DFT results

* hexagonal BN, applied [0001]–[11̄00] shear of +4.5%: r2SCAN+rVV10 (remark: doubtful: the differences between the cells may be largely numerical noise or rounding; without LO-TO splitting) highest Γ-point phonon frequency 1370 cm-1; vs observed: unstrained BN (hexagonal, P63/mmc): highest zone-centre phonon 1370 cm⁻¹ (Lorentz oscillator parameters from literature infrared data)
* In3Ga3SSe5 in Cm, +1.5% biaxial strain in the (001) plane: r2SCAN+D3(BJ) (remark: without LO-TO splitting) highest Γ-point phonon frequency 319 cm-1
* TiRuPt in P6₃/mmc, #194: PBEsol (remark: without LO-TO splitting) highest Γ-point phonon frequency 266 cm-1
* MgZrRu₄ in F4̄3m, #216: PBEsol (remark: without LO-TO splitting) highest Γ-point phonon frequency 322 cm-1
* CuSn₄ in Ccce, #68, -2% strain applied along the [010] axis: PET-MAD-S 1.6 (machine-learned potential) (remark: doubtful; without LO-TO splitting) highest Γ-point phonon frequency 173 cm-1
* V₄FeW₃ in Im3̄m, #229, applied [110]–[001] shear of +3.6%: PET-OMAD-S (machine-learned potential) (remark: without LO-TO splitting) highest Γ-point phonon frequency 315 cm-1
* Rb₂MnF₄ in I4/mmm, #139: PBEsol (remark: not the ground state; without LO-TO splitting) highest Γ-point phonon frequency 351 cm-1
* CsRb₂InBr₄ in P2/m, #10: PBEsol (remark: without LO-TO splitting) highest Γ-point phonon frequency 100 cm-1